- Cu5Pd2Rh(100) (I4/mmm, tetragonal), 3.8 Å thick: LDA (remark: doubtful: it includes the strain energy of another functional's geometry) specific surface energy 2.31 J m-2
- In8PdCa2 (P4/mmm, tetragonal): r²SCAN bulk modulus 51 GPa
- Pb2CGe (R3m, rhombohedral): GGA-PBEsol formation energy per atom 1.03 eV/atom
- Sn4PbSe5(100) (C2/m, monoclinic), 6.1 Å thick: r²SCAN (remark: doubtful: the cells may differ in a second way, such as a distortion that only some of them made, so their differences needn't come from the stated change) ⟨dNN⟩ 2.735 angstrom, height difference between the highest and lowest nuclei in the film 4.946 angstrom, smallest interatomic separation 2.584 angstrom
- GaNiZr4 (P4/mcc, tetragonal): LDA formation energy per atom -0.41 eV/atom
- AlZnMg3(110) (C2/m, monoclinic), 8.4 Å thick: r2SCAN+D3(BJ) electronic density of states near the Fermi level (within about 0.2 eV) 0.419 states/eV per atom
- Ru7Nb6(10-11) (R-3m, rhombohedral), 13.1 Å thick: r2SCAN+SOC (remark: doubtful: it includes the strain energy of another functional's geometry) specific surface energy 2.56 J m-2
- CuRh2W (I4/mmm, tetragonal): GGA-PBEsol (remark: without LO-TO splitting) highest-frequency Γ mode without LO–TO splitting 236 cm-1
- LiNiH3 (Pm-3m), neutral H vacancy, 40-atom cell: r2SCAN+rVV10 (remark: doubtful) electronic density of states near the Fermi level (within about 0.4 eV) 0.167 states/eV per atom
- ZrCu2STe2 (P-1, triclinic), neutral zirconium on the copper site (Zr_Cu) (next to 1 Cu, 2 S, 2 Te and 2 Zr), 24-atom simulation cell, with respect to the elemental phases: r2SCAN+D3(BJ) (remark: doubtful: it includes the strain energy of another functional's geometry) E_form -0.35 eV
- Au2BaSi(110) (I41/amd, tetragonal), 3.8 Å thick: MS-B86bl ionisation energy 3.26 eV
- MgTeMoO6 (P21212, orthorhombic): r2SCAN+rVV10 (remark: doubtful) directional harmonic mean hole mass ⟨1/mh*⟩⁻¹ 3.389 m_0
- hafnium disulfide (Fd-3m, cubic): WC (remark: doubtful: it includes the strain energy of another functional's geometry) formation energy per atom -1.61 eV/atom
- Hf4MgS8 (C2/m, monoclinic), neutral vacancy on the hafnium sublattice (V_Hf) (site 1 of 2), 26-atom simulation cell, with respect to the elemental phases: LDA (remark: doubtful: it includes the strain energy of another functional's geometry) E_form 4.02 eV
- Ti6C5F (C2/m, monoclinic), nitrogen replacing carbon (N_C) (site 2 of 3), 1 out of 20: LDA (remark: doubtful: it includes the strain energy of another functional's geometry) ΔE_sub -2.71 eV
- InHf2Ba3O9 (P-3m1, trigonal), calcium replacing barium (Ca_Ba) (site 1 of 2), 1 out of 6: r²SCAN ΔE_sub 0.73 eV
- CoAu5 (P4/mmm), (101) surface, 11.1 Å film: r²SCAN net spin moment 0.35 μB/atom
- beta-strontium orthosilicate, silver replacing silicon (Ag_Si), 1 out of 4: HSE (remark: doubtful) ΔE_sub 13.33 eV
- NbRh (P4/mmm), (101) surface, 11.4 Å film: TM (remark: doubtful: the cells may differ in a second way, such as a distortion that only some of them made, so their differences needn't come from the stated change) electronic density of states near the Fermi level (within about 0.2 eV) 0.706 states/eV per atom
- rhombohedral Ni3Se2 (R32), (0001) surface, 9.5 Å film: LDA (remark: doubtful: it includes the strain energy of another functional's geometry) specific surface energy 1.63 J m-2
- CuAuBa2 (Amm2, orthorhombic), neutral vacancy on the barium sublattice (V_Ba) (6-fold site), supercell of 24 atoms: rev-vdW-DF2 electronic density of states near the Fermi level (within about 0.4 eV) 0.662 states/eV per atom
- Ti4LaBa3O12 (P4/mmm, tetragonal), neutral vacancy on the barium sublattice (V_Ba) (site 1 of 3), 40-atom simulation cell, with respect to the elemental phases: HSE (remark: doubtful: it includes the strain energy of another functional's geometry) E_form 2.78 eV
- Ag3AuSc2 (P4mm, tetragonal), zirconium replacing scandium (Zr_Sc) (next to 9 Ag and 1 Au), 1 out of 8: r²SCAN ΔE_sub 0.73 eV
- MnRbFrF6(110) (F-43m, cubic), 6.3 Å thick: HSE ⟨dNN⟩ 2.060 angstrom, height difference between the highest and lowest nuclei in the film 5.171 angstrom, smallest interatomic separation 1.792 angstrom
- BiNiTe (Pmn21, orthorhombic): r²SCAN cell volume per atom 23.3 Å³ per atom
- Ga5InSb6 (R3, rhombohedral), neutral indium on the gallium site (In_Ga) (site 2 of 3), 24-atom simulation cell, with respect to the elemental phases: r2SCAN+SOC (remark: doubtful: it includes the strain energy of another functional's geometry) E_form 0.11 eV
- NiCdF6 (R-3), neutral Ni interstitial, 32-atom cell, from the pure elements: HSE (remark: doubtful: it includes the strain energy of another functional's geometry) E_form -4.98 eV
- ZnCdTe2 (P-4m2, tetragonal), neutral cadmium on the tellurium site (Cd_Te) (next to 4 Cd), supercell of 32 atoms: GGA-PBEsol (remark: doubtful: the cell isn't fully relaxed) calculated widest gap in the density of states around EF 0.524 eV, calculated energy separation between the highest filled and lowest empty states 0.000 eV
- RhIr (Pmmn, orthorhombic): HSE electronic density of states near the Fermi level (within about 0.4 eV) 0.822 states/eV per atom
- CoRh2(10-10) (P-3m1, trigonal), 9.1 Å thick: mBEEF net spin moment 0.84 μB/atom
- dinickel silicide (P-62m, hexagonal): r2SCAN+rVV10 cell volume per atom 10.6 Å³ per atom; vs expt.: Ni2Si (P63/mmc): volume 10.51 Å³/atom (diffraction)
- Sn7Ge9 (P3m1, trigonal), neutral vacancy on the tin sublattice (V_Sn) (site 2 of 7), Ge-rich environment, 48 atoms per supercell: r2SCAN+D3(BJ)-ATM (remark: doubtful: it includes the strain energy of another functional's geometry) E_form 2.74 eV